When hexagonal CuLaSi (P6_3/mmc, no. 194) is calculated with PBEsol+U, the volume per atom is 20.7 Å^3/atom. When it is measured, the volume is 21.41 Å³/atom (diffraction).